| formula | space group | system | functional | remark | result | lab value |
|---|---|---|---|---|---|---|
| Sr2CaF6 | P-3m1 | (11-20) surface plane, 7.9-Å-thick slab | LDA | - | E_surf 0.69 J/m^2 | - |
| InGaSSe | - | Zn incorporated on the Ga sublattice (Zn_Ga) in a sheet, 1/9 substitution | PBE | doubtful | E_vac − E_VBM 5.87 eV | - |
| MgZnO2 | R-3m | N substituting for O, under +2.4% of biaxial strain in the (0001) plane ({111} on the underlying cubic axes), 1 in 14 | r2SCAN | doubtful: it includes the strain energy of another functional's geometry | substitutional energy 5.18 eV | - |
| ordered PbSe0.5S0.5 | P4/mmm | (110) surface plane, 12.2-Å-thick slab | PBEsol | - | computed band gap 1.10 eV | bulk PbSe0.5S0.5 (alloy, Fm-3m): band gap 0.33 eV (300 K) |
| orthorhombic molybdenum digermanide | - | neutral Ge vacancy defect (Vac_Ge) (8-fold site), 24-atom supercell, Mo-rich conditions | PBE | - | formation energy E_f 2.20 eV | - |
| Sc3C2F | P-3m1 | (11-20) surface, 8.3 Å film | rSCAN | doubtful: it includes the strain energy of another functional's geometry | E_surf 2.25 J/m^2 | - |
| theta-aluminum oxide | C2/m | (100) surface plane, 11.6-Å-thick slab | PBEsol | - | EA 2.48 eV | Al2O3 (phase not stated): electron affinity 1.35 eV |
| GaAlNAs | R3m | (11-20) surface, 7.1 Å film | PW91 | - | E_vac − E_VBM 4.91 eV | - |